DFT results

When the (100) surface of BaPd2GeAs in I4/mmm (4.4 Å film) is calculated with hybrid DFT (HSE06), the calculated electronic band gap is 0.00 eV.

When CdZn3O4 in I-42m is calculated with DFT (r2SCAN), the calculated electronic band gap is 0.71 eV. As measured, CdZn3O4 (alloy, P63mc) has a band gap of 2.46 eV (film, near-band-edge luminescence).